| Crystal | Space group | Method | Result | experiment |
|---|---|---|---|---|
| fingerite (Cu11V6O26) | - | r²SCAN+U | atomic volume 11 Å^3/atom | volume 11.49 Å³/atom (diffraction) |
| monoclinic Ba3Mo2O8 | C2/c | r²SCAN | largest local moment 0.36 μB; magnetisation μ_0M 0.00 T; E(lowest non-FM order) − E(FM) -15 meV per magnetic atom | - |